Crystal, Space group, Case, Functional, Remark, Result, observed
MoO2I2, "C2/c, monoclinic", -, HSE, doubtful, computed smallest direct gap 0.293 eV, -
Ta3Mn3Ir3Al2Tl, "Imm2, orthorhombic", under biaxial strain of -0.75% in the (001) plane, HISS, -, computed smallest direct gap 1.694 eV; ΔE vs. the undeformed cell 2.315 meV per atom; direction-averaged in-plane stress σip (positive for tension) -3.380 GPa, -
HfSn3S3Se5, "P3m1, trigonal", uniaxial [11-20] strain of +1%, r2SCAN+D3(BJ), -, computed smallest direct gap 1.189 eV, -
Rb2AuCuSe2, "C2/m, monoclinic", uniaxial [001] strain of +2%, GGA-PBEsol, -, computed smallest direct gap 1.411 eV, -
Ga3AlP2As2, "P3m1, trigonal", uniaxial [1-100] strain of +1.6%, mTASK, -, computed smallest direct gap 1.872 eV, -
Ti3PtSe8, P-3m1, on the lattice of Hf3PtSe8, r2SCAN+rVV10, doubtful: the gap is so narrow that the bands may be crossed or inverted, computed smallest direct gap 0.207 eV, -
AlScO3, "P21/m, monoclinic", -, GW (G₀W₀@r2SCAN), -, computed smallest direct gap 7.075 eV, -
orthorhombic tungsten(VI) oxide, "Pbcn, orthorhombic", "uniaxial [100] strain of +1%, laterally clamped", DSH, -, computed smallest direct gap 3.633 eV, "unstrained WO3 (P21/c): smallest direct gap = 3.5 eV (direct optical gap, photoelectrochemical)"
zircon-type lutetium orthophosphate, "I41/amd, tetragonal", "uniaxial [001] strain of +3%, laterally clamped", sX-LDA, -, computed smallest direct gap 7.403 eV, unstrained LuPO4 (I41/amd): optical gap = 8.6 eV (host exciton creation energy)
HfPbO4, I-4m2, -, M11, -, computed smallest direct gap 8.236 eV, -
Sn2PbSiO8, "Imm2, orthorhombic", keeping the Sn2GeSiO8 lattice, LDA, -, computed smallest direct gap 1.526 eV, -
LaGaSe2, "P21, monoclinic", at p = 2 GPa, HISS+SOC, -, computed smallest direct gap 1.500 eV, -